rock-salt YN, -1.6% biaxial strain in the (001) plane; PET-OMat-S (machine-learned potential); volume per atom 14.4 Å³/atom; vs expt.: unstrained YN (Fm-3m): volume = 14.65 Å³/atom (diffraction)
La₂Au₄CdGe (R3̄m, #166), +2.4% biaxial strain in the (10-10) plane; PET-OMat-S (machine-learned potential); volume per atom 23.9 Å³/atom